1. BaTi(PO4)2 in C2/m: r2SCAN+rVV10 cell volume per atom 13.6 Å^3/atom
2. Fe4Ti2O9 in P1: r2SCAN+U cell volume per atom 10.5 Å^3/atom
3. V5Si3B in No. 193: r2SCAN cell volume per atom 11.9 Å^3/atom
4. Ba2InOsO6 in No. 225: HSE06 cell volume per atom 13.8 Å^3/atom
5. Fe5(PO4)4 in No. 2: r2SCAN+U cell volume per atom 11.5 Å^3/atom
6. Mn2VGa in No. 123: r2SCAN cell volume per atom 13.9 Å^3/atom [lab value: Mn2VGa (Fm-3m): volume = 14.15 Å³/atom (diffraction)]
7. rock-salt CaS in Fm-3m: r2SCAN+rVV10 cell volume per atom 22.8 Å^3/atom [lab value: volume = 23.03 Å³/atom (diffraction)]
8. Magnéli phase tetravanadium heptoxide: r2SCAN+U cell volume per atom 10.2 Å^3/atom [lab value: volume = 9.82 Å³/atom (diffraction)]
9. CaPdSn3 in I4mm, no spin: r2SCAN cell volume per atom 25.5 Å^3/atom
10. TaNiPt2 in No. 59: r2SCAN cell volume per atom 14.5 Å^3/atom
11. BaPb in No. 63: r2SCAN cell volume per atom 41.8 Å^3/atom
12. Rb2GeTe4 in P21/c: HSEsol cell volume per atom 39.1 Å^3/atom
13. LuCrO3 in Pnma: r2SCAN cell volume per atom 10.7 Å^3/atom
14. Ba3Sr4O7 in No. 71: r2SCAN cell volume per atom 19.0 Å^3/atom
15. Bi8Se3 in No. 166: r2SCAN+rVV10 cell volume per atom 32.5 Å^3/atom
16. Cu2CoO4 in Fd-3m: HSEsol cell volume per atom 9.7 Å^3/atom
17. Li3TlCl6 in C2/m: r2SCAN cell volume per atom 22.0 Å^3/atom
18. HfPdZn in Pnma, no spin: r2SCAN cell volume per atom 16.9 Å^3/atom
19. Co3Zn2Ge2 in No. 166: r2SCAN cell volume per atom 12.6 Å^3/atom
20. CeCo2Zn in No. 194: r2SCAN cell volume per atom 15.8 Å^3/atom
21. magnesium tin nitride in No. 122: r2SCAN cell volume per atom 13.9 Å^3/atom
22. Pd5Au7 in No. 12: r2SCAN cell volume per atom 16.4 Å^3/atom
23. Sc2CoZn in No. 123: r2SCAN cell volume per atom 17.1 Å^3/atom
24. ScCoNiSn in No. 216: r2SCAN cell volume per atom 15.2 Å^3/atom